Compound	Symmetry	Method	Remark	Volume [Å³/atom]	experiment
Ca(OH)₂ (hydrated lime)	P3̄m1, #164	revPBE	-	12.9	volume 11.04 Å³/atom (diffraction)
Cs2ZnSn3Se8	P212121	AM05	it relaxed far from the starting structure	35.8	volume 32.44 Å³/atom (293 K, diffraction)
omega-tungsten diboride	-	BEEF-vdW	-	9.2	volume 8.91 Å³/atom (diffraction)
K2EuSiSe5	P21/c	r²SCAN	-	28.5	volume 28.44 Å³/atom (171 K, diffraction)
Cs3Nb2AsSe11	Cc	r2SCANh	-	32.9	volume 31.08 Å³/atom (diffraction)
β-sodium disulphide	P6₃/mmc, #194	GGA-PBEsol	-	21.7	Na2S2 (R-3m): volume 26.23 Å³/atom (diffraction)
Cr (elemental chromium)	Im3̄m, #229	revPBE	-	12.1	volume 11.99 Å³/atom (diffraction)
MoBr₃ (molybdenum(III) bromide)	Pmmn, #59	BLYP	it relaxed far from the starting structure	107.3	volume 28.70 Å³/atom (298 K, diffraction)
La3LuSe6	Pnnm	RPBE	-	28.5	volume 26.68 Å³/atom (193 K, diffraction)
Cs₂CuCl₄ (caesium tetrachlorocuprate)	Pnma, #62	SCAN	-	32.6	volume 32.85 Å³/atom (diffraction)
Ca10Ge16B6O51	Pba2	PBE0	-	11.4	-
BiSeI (bismuth selenide iodide)	Pnma, #62	r2SCAN-L	-	35.0	volume 32.34 Å³/atom (293 K, diffraction)
half-Heusler MnIrSn	-	optB86b-vdW	-	18.9	volume 19.69 Å³/atom (diffraction)
Ce-Ni-Al compound CeNi₂Al₃	P6/mmm, #191	LAK	-	16.8	-
FeB-type thorium monosilicide	-	optB88-vdW	-	24.5	volume 24.08 Å³/atom (diffraction)
K2O2	Cmce	optB88-vdW	-	18.8	volume 19.10 Å³/atom (diffraction)